Experiment gives Cs2LiInCl6 (R-3m) a volume of 28.02 Å³/atom (diffraction). Calculations on cesium lithium indium chloride (Cs2LiInCl6) in Fm-3m with CHGNet 0.3.0 (machine-learned potential) yield a V/N of 28.5 A^3/atom. Calculations on chromium telluride (Cr2Te3) in R-3 with PET-OMat-S (machine-learned potential) yield a lowest Γ-point phonon frequency excluding acoustic modes (imaginary reported as negative) of 77.42 cm⁻¹.